Calculated properties

Calculations on TiSi (Cmmm) with r²SCAN yield a lattice constant a of 3.655 Å, a lattice constant b of 4.134 Å and a lattice constant c of 3.805 Å.

Calculations on Mg2Au (Pnma) with r²SCAN yield a lattice constant a of 6.021 Å, a lattice constant b of 4.466 Å and a lattice constant c of 8.443 Å. In the lab, it shows a = 6.114, b = 4.52, c = 8.256 Å (diffraction, on the paper's own axes).

With r²SCAN, we obtain for Sr3MgN (R-3m) a lattice constant a of 7.580 Å and a lattice constant c of 9.288 Å.

Calculations on W3MoS8 (P-6m2) with r²SCAN+D3(BJ) yield a lattice constant a of 3.169 Å and a lattice constant c of 24.75 Å.

Calculations on tellurium-site phosphorus in tellurium trioxide (R-3c) (substituted fraction x = 1/8) with r²SCAN yield a lattice constant a of 4.875 Å, a lattice constant c of 12.90 Å, a mean distance from the doped site to its 6 nearest neighbours of 1.730 Å and a change in volume per atom of -3.654 %.

With HSE, we obtain for oxygen-site chlorine (site 2 of 4) in VP2O7 (P1) (substituted fraction x = 1/28) a lattice constant a of 4.295 Å, a lattice constant b of 16.03 Å, a lattice constant c of 8.169 Å, a mean distance from the doped site to its nearest neighbour of 1.935 Å and a change in volume per atom of 2.453 %.

Calculations on V4AuSiC2 (P-6m2) with r²SCAN yield a lattice constant a of 2.947 Å and a lattice constant c of 12.57 Å.

Calculations on cubic Laves phase ThOs2 with r²SCAN yield a lattice constant a of 7.694 Å. Experiment gives ThOs2 (Fd-3m) a = 7.715 Å (diffraction).